Calculated properties

formula	symmetry	system	functional	remark	result	experiment
trigonal TiO2	P3_221	under biaxial strain of -1.2% in the (11-20) plane	GFN1-xTB (tight binding)	-	CBM effective mass 1.99 m_e	unstrained TiO2 (anatase, I41/amd): electron mass 1 m_e (approximate)
Nb2MoS5Se	-	2D sheet	WC	doubtful	CBM depth below vacuum 5.90 eV	-
monoclinic GeSi2N4	Pm	uniaxially strained by +1.5% along [010], zero transverse strain	GFN1-xTB (tight binding)	-	total energy per atom referenced to zero strain 2.752 meV per atom; σ (uniaxial, tension positive) 4.980 GPa	-
trigonal CdZnTe2	P3m1	under biaxial strain of +1% in the (0001) plane	PBE	-	hole effective mass mh* harmonically averaged over directions 0.169 m_e; total energy per atom referenced to zero strain 1.197 meV per atom; direction-averaged in-plane stress σip (positive for tension) 0.707 GPa	-
monoclinic Ti3GeO8	C2	-	PBEsol	-	wavenumber of the lowest-lying optical phonon at the Brillouin zone centre (negative if imaginary) -26.99 cm⁻¹; average high-frequency dielectric constant 2.932; mean long-wavelength refractive index 1.712	-
orthorhombic TiF2Cl2	Cmmm	-	r²SCAN	-	calculated band-gap energy 1.50 eV	-
orthorhombic Hf2NbVO8	Cmm2	-	PBEsol	-	unit cell dimension a 6.676 angstrom; cell parameter along the b axis 6.717 angstrom; length of lattice vector c 6.210 angstrom; mass per unit volume 7.499 g/cm^3; nearest-neighbor distance averaged over all atoms 1.997 angstrom; shortest O–neighbor distance in the first coordination shell 1.939 angstrom	-
trigonal Mn3Co6Ga2Ge	P-3m1	uniaxial strain ε = -1.5% along [11-20]	PBE	doubtful	density of states within about 0.4 eV of the Fermi energy 0.529 states/eV per atom; spin polarization near the Fermi level 63.05 %; total energy per atom referenced to zero strain 2.084 meV per atom	-
tetragonal SnH	P4_2/mmc	-	r²SCAN	doubtful: it relaxed to a cell whose proportions differ from the given one's by over 8%	density of states within about 0.2 eV of the Fermi energy 0.304 states/eV per atom; average electron speed at the Fermi level 11.04 10⁵ m/s	-
In3GaP4	P-43m	-	PBE	-	unit cell dimension a 5.844 angstrom; mass per unit volume 4.477 g/cm^3; nearest-neighbor distance averaged over all atoms 2.477 angstrom	-
α-BeCl2	-	under biaxial strain of +1% in the (100) plane	r²SCAN+D3(BJ)	doubtful	unit cell dimension a 5.142 angstrom	BeCl2 (Ibam): a = 5.285, b = 9.807, c = 5.227 Å (diffraction, on the paper's own axes)
cubic perovskite PbSnO3	-	Pmmm initial structure	PBE	-	V/N 14.0 A^3/atom	PbSnO3 (Fd-3m): volume 15.39 Å³/atom (diffraction)
NiAs-type SnCu	-	uniaxial strain ε = +0.75% along [0001]	PBEsol	-	density of states within about 0.2 eV of the Fermi energy 0.315 states/eV per atom; average electron speed at the Fermi level 11.42 10⁵ m/s; σ (uniaxial, tension positive) 1.322 GPa	-
tetragonal RbN2	I4/mmm	-	r²SCAN	-	wavenumber of the lowest-lying optical phonon at the Brillouin zone centre (negative if imaginary) 172.7 cm⁻¹	-
Mn2FeSi	Fm-3m	-	LDA	not the ground state	density of states within about 0.2 eV of the Fermi energy 0.854 states/eV per atom; average electron speed at the Fermi level 2.169 10⁵ m/s; spin polarization near the Fermi level -11.22 %; largest on-site spin moment 1.835 Bohr magnetons	-
trigonal In2GaAl3P6	P3m1	keeping the In2GaAl3As6 lattice	PBEsol0	-	calculated band-gap energy 2.01 eV	-
LiTaO3	R-3c	at 12 GPa	PBEsol	-	V/N 9.9 A^3/atom	LiTaO3 (R3c) at ambient pressure: volume 10.56 Å³/atom (diffraction)
rhombohedral EuMnO2	R-3m	-	PBE	not the ground state	magnetic moment 2.87 μB/atom	-
orthorhombic MnFePdNi5	Immm	under biaxial strain of -1.2% in the (010) plane	PBEsol	-	longest Ni–neighbour distance in the first coordination sphere 2.553 angstrom; strain perpendicular to the (010) plane 0.907 %	-
BiScSeTe2	-	2D sheet, uniaxial strain of +4.8% parallel to the shortest primitive vector, no Poisson relaxation	HSEsol	-	CBM depth below vacuum 4.70 eV	-
Pb2ZrTiO6	I4mm	at 5 GPa	PBE	-	V/N 13.3 A^3/atom	-
rhombohedral Ge5SiN8	R-3m	under biaxial strain of +3% in the (0001) plane	PBEsol	-	total energy per atom referenced to zero strain 30.82 meV per atom; direction-averaged in-plane stress σip (positive for tension) 16.26 GPa	-
MnFe3Pt2Pd2	Pmmm	-	RPBE	-	magnetic moment 1.70 μB/atom	-
triclinic Ge6STe5	P1	-	PBEsol	-	longest Ge–neighbour distance in the first coordination sphere 3.185 angstrom	-
CoNi3Si8	C2/m	-1% uniaxial strain along [010]	LDA	-	unit cell dimension a 12.50 angstrom; cell parameter along the b axis 3.735 angstrom; length of lattice vector c 6.538 angstrom; mass per unit volume 5.075 g/cm^3; nearest-neighbor distance averaged over all atoms 2.287 angstrom; shortest Si–neighbor distance in the first coordination shell 2.279 angstrom	-
rock-salt SrS	Fm-3m	-	PBE	-	Voigt–Reuss–Hill shear modulus 32.81 GPa; polycrystalline Young's modulus (Hill) 80.12 GPa; C11 106.8 GPa; C12 18.38 GPa; C44 26.83 GPa	-
tetragonal BaCaF2Cl2	P4mm	-	PW91	-	hole effective mass mh* harmonically averaged over directions 1.439 m_e	-
cubic TiWCo4	F-43m	-	LDA (VWN)	-	magnetic moment 0.13 μB/atom	-
trigonal InGaAlAs3	P3m1	-	PBE	-	mass per unit volume 4.723 g/cm^3; nearest-neighbor distance averaged over all atoms 2.512 angstrom; unit cell dimension a 4.164 angstrom; length of lattice vector c 10.22 angstrom; average distance from the As site to its 4 nearest neighbors 2.553 angstrom	-
dolomite CaMgC2O6	-	-	PBEsol	-	calculated band-gap energy 5.07 eV	-
CaSrHf2O6	P4/mmm	-	MACE-MPA-0+D3(BJ) (machine-learned potential)	-	V/N 13.8 A^3/atom	-
hexagonal CaMnCo10	P6/mmm	keeping the CaTiCo10 lattice	PBE	-	nearest-neighbor distance averaged over all atoms 2.465 angstrom; average distance from the Mn site to its 18 nearest neighbors 2.985 angstrom	-